With DFT-r2SCAN, we obtain for a neutral C vacancy defect (site 1 of 2) in Hf5C3Sn2 (P-1, triclinic) (pure-element reservoirs, 30-atom supercell) a formation enthalpy of 3.53 eV.
Calculations on a neutral Al vacancy defect in Cs2NaAlF6 (Fm-3m, cubic) (40-atom supercell) with DFT-r2SCAN yield an average outward relaxation of the first-neighbor shell around the defect of 0.300 Å and a largest host-atom relaxation distance of 0.300 Å.
Calculations on Sn replacing Bi in Zr4Bi3 (I-43d, cubic) (site fraction 1/12) with DFT-r2SCAN yield a ΔE_sub of -0.39 eV.
With DFT-PBEsol, we obtain for the (110) surface of Au2Ag7Ga2 (C2/m) (13.9 Å film) a D(E) averaged from about 0.2 eV below to about 0.2 eV above E_F of 0.334 states/eV per atom.
Calculations on a neutral Pd vacancy defect (next to 6 Au, 3 In and 3 Pd) in Pd4Au3In2 (C2/m, monoclinic) (36-atom supercell) with DFT-PBEsol yield a D(E) averaged from about 0.4 eV below to about 0.4 eV above E_F of 0.353 states/eV per atom.
With BLYP, we obtain for Cs2LiCrBr6 (10-10) (P-3m1, trigonal) (t_film = 12.9 Å) an EA of 3.22 eV.
With PET-OMat-S (machine-learned potential), we obtain for Re replacing W in W4Mo5 (I4/mmm, tetragonal) (site fraction 1/12) a ΔE_sub of 0.15 eV.
Calculations on Sr3CaGe2O8 (Amm2, orthorhombic) with rigid-ion Morse (force field) yield a bulk elastic modulus of 136 GPa.
When Bi2OS2 (P4/nmm) is measured, the band gap is 0.99 eV (tetragonal layered, CeOBiS2 type, powder, diffuse reflectance). Calculations on Bi2OS2 (P4/nmm, tetragonal) with HSE06+SOC yield a theoretical width of the largest electronic gap close to E_F of 1.006 eV and a theoretical HOMO-LUMO gap of 1.006 eV.
With DFT (LDA), we obtain for Li substituting for Ge in MgLa2GeO6 (R-3) (1 in 4) a total magnetic moment per cell of 3 Bohr magnetons and a maximum local spin moment of 0.297 Bohr magnetons.
Calculations on Hf4TiSSe9 (Cm) with HSE06+D3 yield an a-axis length of 22.78 Å, a cell parameter along the b axis of 3.692 Å, a lattice constant c of 8.995 Å, a mass per unit volume of 6.758 g cm⁻³, a mean nearest-neighbour distance of 2.596 Å and an angle β between the conventional lattice vectors a and c of 102.2 °.
With DFT-r2SCAN, we obtain for Fe replacing Bi in Ta3Bi2S6 (P6_3/mcm, hexagonal) (site fraction 1/8) a D(E) averaged from about 0.4 eV below to about 0.4 eV above E_F of 0.337 states/eV per atom, a DOS spin polarization near E_F of -5.16 %, a total magnetic moment per cell of 2.316 Bohr magnetons and a maximum local spin moment of 2.566 Bohr magnetons.
With r²SCAN+SOC, we obtain for W replacing Zr in ZrZn3 (Pm-3m, cubic) (site fraction 1/8) a D(E) averaged from about 0.4 eV below to about 0.4 eV above E_F of 0.544 states/eV per atom.
Calculations on the (100) surface of La4YSn3 (I4/mcm) (12.4 Å film) with r²SCAN+SOC yield a D(E) averaged from about 0.2 eV below to about 0.2 eV above E_F of 0.930 states/eV per atom.
Calculations on MgLa2 (Cmcm) with DFT-PBEsol yield a volume of 31.6 Å^3/atom.
Calculations on a neutral Cd vacancy (site 4 of 4) in Cd4Zn4S7Te (Pm) (32-atom cell) with DFT-HSE06 (remark: doubtful) yield a total magnetic moment per cell of 0.500 Bohr magnetons and a maximum local spin moment of 0.153 Bohr magnetons.
Calculations on Zn2In3AlO8 (R-3m, rhombohedral) with DFT-HSE06 yield a theoretical width of the largest electronic gap close to E_F of 3.348 eV and a theoretical HOMO-LUMO gap of 3.348 eV.
Calculations on ordered ZrTe0.25Se0.75 (Pmm2, orthorhombic) with DFT-PBEsol (remark: doubtful: the cell and its end members may not have kept one structure) yield a mixing energy relative to ZrTe and ZrSe in the Pnma structure of 30.54 meV per atom.
Calculations on LaLuCr2CSi2 (Cmcm, orthorhombic) with DFT (LDA) (remark: doubtful: it includes the strain energy of another functional's geometry) yield an E_f of -0.47 eV atom⁻¹.
Calculations on a neutral Bi antisite on the Hf site in HfTiBi (Pnma, orthorhombic) (24-atom supercell) with DFT-HSE06 yield a D(E) averaged from about 0.4 eV below to about 0.4 eV above E_F of 0.517 states/eV per atom.
Calculations on the (010) surface of Pd3Te2 (Ibam) (5.5 Å film) with PBEsol+DMFT yield a largest screened d-shell local moment in the paramagnetic phase of 0.037 Bohr magnetons, a largest unscreened (instantaneous) d-shell local moment of 0.741 Bohr magnetons and an effective mass enhancement of 1.052.
Calculations on a neutral Ti vacancy defect (site 2 of 2) in TiMoSiC3 (P3m1, trigonal) (pure-element reservoirs, 48-atom supercell) with DFT-HSE06 (remark: doubtful: it includes the strain energy of another functional's geometry) yield a formation enthalpy of 5.90 eV.
Calculations on MgSc2Pd3 (P4/mmm, tetragonal) with DFT-HSE06 yield a D(E) averaged from about 0.4 eV below to about 0.4 eV above E_F of 0.452 states/eV per atom.
With r²SCAN+rVV10, we obtain for SnPb5O8 (P-1, triclinic) a volume of 17.7 Å^3/atom.